Simulation summary

crystal	space group	system	functional	remark	ω_max(Γ) [cm^-1]	experiment
GaAlNAs	P-4m2	-	PET-OMat-S (machine-learned potential)	without LO-TO splitting	491	-
open-framework Si (Si24)	-	-	r²SCAN	without LO-TO splitting	536	Si (diamond cubic, Fd-3m): highest zone-centre phonon = 520 cm⁻¹ (single crystal, micro-Raman)
NbOCl2Br	C2/m	P = 4 GPa	r²SCAN+D3(BJ)	without LO-TO splitting	423	-
Mg5Pd	P4/mmm	-	EAM (force field)	doubtful: it relaxed to a cell whose proportions differ from the given one's by over 8%; without LO-TO splitting	263	-
AlB2	P6/mmm	-1% uniaxial strain along [0001]	HSE06	without LO-TO splitting	1014	unstrained AlB2 (hexagonal AlB2-type, P6/mmm): highest zone-centre phonon = 980 cm⁻¹ (Raman scattering)
HgMg3Se3Te	P3m1	biaxial ε∥ = +1.2%, (11-20) plane	r²SCAN	without LO-TO splitting	291	-
Ti3Co	P6_3/mmc	using the Ti3Ga cell parameters	r²SCAN	without LO-TO splitting	306	-
AuMnS2	R-3m	-	r²SCAN	doubtful: it relaxed to a cell whose proportions differ from the given one's by over 8%; without LO-TO splitting	402	-
Ru2AgCu5	P4/mmm	-	PBEsol	without LO-TO splitting	249	-
Ba4SeTe3	Cmmm	biaxial ε∥ = +0.8%, (001) plane	PBEsol	without LO-TO splitting	121	-
Au5SiP	P4/mmm	-	PET-OMat-S (machine-learned potential)	without LO-TO splitting	202	-
CoSn2	I4/mcm	under uniaxial strain of -3% in the [110] direction	HSE06	without LO-TO splitting	239	-
2H-WS2	-	shear strain of +1.12% between the [11-20] and [0001] directions	rev-vdW-DF2	without LO-TO splitting	432	unstrained WS2 (P63/mmc): highest zone-centre phonon = 438.3 cm⁻¹ (powder, 300 K, infrared reflectance)
BaSrZn4	Imm2	-	PET-OMat-S (machine-learned potential)	doubtful: it relaxed to a cell whose proportions differ from the given one's by over 8%; without LO-TO splitting	133	-
Fe3Ga	Immm	-	PBEsol	without LO-TO splitting	301	-
Ga4PAs2Sb	Amm2	-	PET-OMAD-S (machine-learned potential)	without LO-TO splitting	327	-
Cu5As	Cmmm	using the Fe5As cell parameters	PBEsol	without LO-TO splitting	281	-
CsLiPdF6	P312	-	HSE06	without LO-TO splitting	615	-
LiTlSSe	I212121	-	PBEsol	without LO-TO splitting	375	-
K2AlF6	P-3m1	-	SevenNet-l3i5 (machine-learned potential)	without LO-TO splitting	497	-
Si2S3O	C2	biaxial ε∥ = +1%, (010) plane	PBEsol	without LO-TO splitting	924	-
CaSr4	R-3m	-	PBEsol	without LO-TO splitting	120	-
ScBiSb2Se2Te4	Pm	ε_biax = +1.5% in the (010) plane, all other strains zero	r²SCAN+D3(BJ)	without LO-TO splitting	230	-
Na2HgSiSSe3	Cm	-	PBEsol	without LO-TO splitting	500	-
In4P3Sb	P-43m	-	r²SCAN	without LO-TO splitting	300	-
V3Al	P4/mmm	-	AM05	without LO-TO splitting	334	-
YGe3	Cmcm	biaxial ε∥ = +2.4%, (010) plane	PBEsol	without LO-TO splitting	251	-
MgCuO2	Cmme	under uniaxial strain of -3% in the [010] direction	HSE06	without LO-TO splitting	630	-
ScTaO4	I-4m2	-	PET-OMAD-S (machine-learned potential)	without LO-TO splitting	667	-
Sc2InN3	Immm	-	r²SCAN	without LO-TO splitting	559	-
B2NAs	P-4m2	under uniaxial strain of -1.6% in the [001] direction	PBEsol	without LO-TO splitting	843	-
RbK2CuSe2	I4/mmm	-	PBEsol+D3	without LO-TO splitting	354	-